DFT results

At the DFT (PBEsol) level, Ba$_{8}$Pt$_{3}$Pd$_{2}$ intermetallic (C2/m) shows an enthalpy of formation of -0.53 eV per atom. At the HSE06 hybrid DFT level, the (100) surface of Sn2MnTe4 (C2/m) (20.3 Å film) shows an E$_{vac}$ − E$_{F}$ of 4.70 eV. According to r2SCAN+rVV10, francium rubidium manganese fluoride (FrRbMnF$_{6}$) (F$\bar{4}$3m) has a highest spin moment of any atom of 2.566 Bohr magnetons. At the HSE06 hybrid DFT level, a (11-20) film of Ca2AgAuAs2 (about 9 Å thick, with Hg for the outermost Ag) shows a computed VBM–CBM gap of 0.00 eV. At the r2SCAN meta-GGA level, the (10$\bar{1}$0) facet of Sc$_{3}$RuPt$_{2}$ intermetallic (P$\bar{3}$m1) (3.9 Å thick film) shows an E$_{surf}$ of 1.76 J/m2. According to LDA+U, K$_{2}$VCl$_{3}$F (Immm) (remark: not the ground state) has a net magnetic moment μ of 0.43 μB per atom. At the DFT-LDA level, the (1 0 0) facet of Zn$_{2}$SiO$_{4}$ (I$\bar{4}$2m) (7.1 Å thick film) shows a VBM depth below vacuum of 7.99 eV. At the r2SCAN meta-GGA level, a 2D sheet of platinum tin niobium sulfide (PtSnNb$_{2}$S$_{8}$) (Pm) (number of layers: 2) shows a density of states within about 0.2 eV of the Fermi energy of 0.332 states/eV per atom. At the SOGGA level, Fe substituting for Mo (next to 7 Mo, 6 Nb and 1 V) in NbVMo3 (C2/c) (1 in 18) (remark: doubtful: it includes the strain energy of another functional's geometry) shows a substitution energy of 0.66 eV. At the DFT-LDA level, ordered Na$_{0.5}$Li$_{0.5}$Mg$_{2}$InSe$_{4}$ (Pm) shows a computed VBM–CBM gap of 0.81 eV. At the HSE06 hybrid DFT level, a neutral Si vacancy in A15 W3Si (Pm-3n) (32-atom cell) shows a density of states within about 0.4 eV of the Fermi energy of 0.344 states/eV per atom. At the MS-PBEl level, the (0 1 0) facet of zirconium niobium silicide (ZrNbSi) (Pnma) (3.6 Å thick film) shows an E$_{vac}$ − E$_{F}$ of 3.16 eV. At the HSE06 hybrid DFT level, radium beryllium phosphide (RaBe$_{2}$P$_{2}$) (I4/mmm) shows an enthalpy of formation of -0.75 eV per atom. According to DFT (PBEsol), the In$_\text{Si}$ defect (11-fold site) in nickel silicide (Ni$_{2}$Si) (P$\bar{6}$2m) (1 out of 9) has a substitution energy of 2.10 eV. At the HSE06 hybrid DFT level, Zr$_{3}$Ni$_{4}$As$_{2}$Sb$_{2}$ (I$\bar{4}$2m) shows an enthalpy of formation of -0.83 eV per atom. According to HISS, the (1 0 0) facet of In$_{3}$B$_{2}$PAs$_{4}$ (Imm2) (7.6 Å thick film) (remark: doubtful) has an electron affinity of 4.36 eV. According to HSE06 hybrid DFT, the (10-10) surface of SrPd2Ga (P63/mmc) (11.3 Å film) (remark: doubtful: it includes the strain energy of another functional's geometry) has an E$_{surf}$ of 1.12 J/m2. At the r2SCAN meta-GGA level, the (11$\bar{2}$0) facet of calcium yttrium sulfide (CaYS$_{2}$) (P6$_{3}$/mmc) (5.8 Å thick film) shows an E$_{vac}$ − E$_{F}$ of 2.51 eV. According to r2SCAN meta-GGA, the (10$\bar{1}$0) facet of tin bromide (SnBr$_{2}$) (P6$_{3}$/m) (14.3 Å thick film) has a computed direct gap E$_{g}$,dir of 2.836 eV. When bulk SnBr2 (Pnma) is measured, the band gap is 3.4 eV (powder, 300 K, diffuse reflectance). According to r2SCAN+rVV10, a neutral Ti vacancy in MgTi2Rh3 (P4/mmm) (24-atom cell) has a density of states within about 0.4 eV of the Fermi energy of 0.429 states/eV per atom. According to DFT (PBEsol), the neutral O$_\text{i}$ defect in Sc$_{5}$Ir$_{3}$ intermetallic (P6$_{3}$/mcm) (32-atom supercell, Ir-rich conditions) has a formation energy E$_{f}$ of -5.59 eV. According to PET-OMAD-S+D3(BJ) (machine-learned potential), the (11-20) surface of Cd3HgTe4 (P3m1) (9.2 Å film) has an E$_{surf}$ of 0.42 J/m2. According to HSE06 hybrid DFT, the neutral Zn$_\text{S}$ defect (next to 3 Cr and 1 Zn) in chromium zinc gallium sulfide (Cr$_{4}$ZnGaS$_{8}$) (I$\bar{4}$m2) (pure-element reservoirs, 28-atom supercell) (remark: doubtful: it includes the strain energy of another functional's geometry) has a formation energy E$_{f}$ of 2.78 eV. At the DFT-LDA level, a neutral Br-on-Cl antisite in Cs2TeCl4Br2 (I4/mmm) (36-atom cell, from the pure elements) (remark: doubtful: it includes the strain energy of another functional's geometry) shows a formation energy E$_{f}$ of 0.05 eV. According to DFT (PBEsol), the neutral Mg$_\text{Ni}$ defect in magnesium rhodium nickel boride (Mg$_{2}$Rh$_{5}$NiB$_{2}$) (P4/mbm) (pure-element reservoirs, 40-atom supercell) has a formation energy E$_{f}$ of -1.21 eV. According to r2SCAN meta-GGA, the Ge$_\text{Ga}$ defect in francium rubidium gallium fluoride (Fr$_{2}$RbGaF$_{6}$) (Fm$\bar{3}$m) (1 out of 4) has a substitution energy of 3.33 eV. At the r2SCAN+SOC level, Zr$_{3}$Nb$_{2}$CN$_{4}$ (Cm) shows a density of states within about 0.4 eV of the Fermi energy of 0.343 states/eV per atom. According to PET-OMAD-S (machine-learned potential), In$_{3}$Al$_{2}$BAs$_{6}$ (Cm) has a V/N of 23.7 Å³ per atom. At the r2SCAN meta-GGA level, a slab model of the (001) surface of lanthanum aluminum germanide (LaAlGe$_{2}$) (ca. 7 Å thick, in the ordered crystal's own setting, outermost Al sites occupied by Cu) shows a density of states within about 0.2 eV of the Fermi energy of 0.433 states/eV per atom. At the DFT (PBEsol) level, Mn substituting for Fe in a sheet of FeNiTe (1 in 8) shows an E$_{vac}$ − E$_{F}$ of 3.99 eV. At the r2SCAN meta-GGA level, the (11$\bar{2}$0) facet of ordered Hg$_{0.25}$Zn$_{0.75}$S$_{0.75}$Te$_{0.25}$ (P3m1) (8.0 Å thick film) shows an electron affinity of 3.96 eV. According to mBJ, tetragonal PbTiO3 (P4mm) has a median optical excitation energy of 7.099 eV.